Simulation summary

Crystal  Space group  System  experiment  Method  Remark  Result
CsRbAgBi  Amm2  -  -  DFT-HSE06  -  average volume per atom 43.2 Å³/atom
Mn2La  Fd-3m  constrained to the LaAl2 lattice  -  SevenNet-l3i5 (machine-learned potential)  -  bulk modulus 31 GPa
TaTe2  R3m  pressurized to 6 GPa  TaTe2 (C2/m) at ambient pressure: volume = 26.32 Å³/atom (diffraction)  vdW-DF-C09  -  average volume per atom 24.1 Å³/atom
LaKBr4  P4/mmm  -  -  BEEF-vdW  -  ΔHf -2.12 eV per atom
Rb2CaH4  I4/mmm  -  volume = 21.43 Å³/atom (diffraction)  DFT-PBEsol  -  average volume per atom 20.5 Å³/atom
CuNi5P  P4/mmm  -  -  optPBE-vdW  -  electronic density of states near the Fermi level (within about 0.2 eV) 1.126 states/eV per atom
La4SiGeBr4  P2/m  strained +2.4% in shear between [100] and [010]  -  EV93  doubtful  mh* (harmonic average over directions) 1.000 m0
Pd4W3V5  I4mm  ordered I4mm structure with 50% unlike-atom pairs  -  HISS  -  calculated VBM–CBM gap 0.00 eV
Zr3InN  Pm-3m  -3% uniaxial strain along [001]  -  BEEF-vdW  -  uniaxial stress (tension positive) -1.409 GPa
AlAuBaF6  P312  pressurized to 1.5 GPa  -  DFT-PBEsol  -  calculated smallest direct gap 1.487 eV
stannite SnHgCu2Se4  -  +2.4% (001) biaxial strain, out-of-plane dimension fixed  -  DFT-PBEsol  -  E_strained − E_unstrained 10.56 meV per atom; direction-averaged in-plane stress σip (positive for tension) 2.868 GPa
GaYO3  P4mm  constrained to the BiGaO3 lattice  -  r2SCAN+D3(BJ)  -  calculated VBM–CBM gap 3.63 eV
Ga6AsP5  C222  -  -  GFN1-xTB (tight binding)  -  average volume per atom 22.7 Å³/atom
Zn4NiZr5  P4/mmm  (001) in-plane biaxial strain of +0.8%  -  DFT-r2SCAN  doubtful: the average over energy may be far from the value at the Fermi level itself, and can even change the other way  electronic density of states near the Fermi level (within about 0.2 eV) 0.724 states/eV per atom
Pt3MoSi2  P4/mmm  -  -  r2SCAN+rVV10  -  average volume per atom 14.4 Å³/atom
Cs2CAs2  I4/mmm  -  -  TASK  -  electron effective mass 1.00 m0
Cu3Co2Mo3  R32  -  -  MACE-MPA-0 (machine-learned potential)  without LO-TO splitting  ω_max(Γ) 307 cm⁻¹
Sn4CuPd2Ni  C2/m  under uniaxial strain of -1.2% in the [001] direction  -  DFT-HSE06  -  electronic density of states near the Fermi level (within about 0.2 eV) 0.306 states/eV per atom; E_strained − E_unstrained 0.589 meV per atom; uniaxial stress (tension positive) -0.706 GPa
Pb2Fe2Ca2C  C2/m  (001) in-plane biaxial strain of -3%  -  DFT-r2SCAN  -  longest C–neighbour distance in the first coordination sphere 1.744 Å; strain along the (001) plane normal 3.133 %
SnY3C  Pm-3m  -  -  DFT-PBEsol  -  ΔHf -0.73 eV per atom
Lu2Br5  P21/m  +1.5% uniaxial strain along [010]  -  rev-vdW-DF2  doubtful: the average over energy may be far from the value at the Fermi level itself, and can even change the other way  electronic density of states near the Fermi level (within about 0.4 eV) 0.369 states/eV per atom
Ga2Ta2Fe  P4/mbm  -  -  MS-PBEl  -  calculated VBM–CBM gap 0.00 eV
RbAgCu2H4  F-43m  -  -  PET-OMat-S (machine-learned potential)  -  average volume per atom 13.2 Å³/atom
FeCs3O4  I4/mmm  -  -  TM  -  magnetization M 0.46 μ_B/atom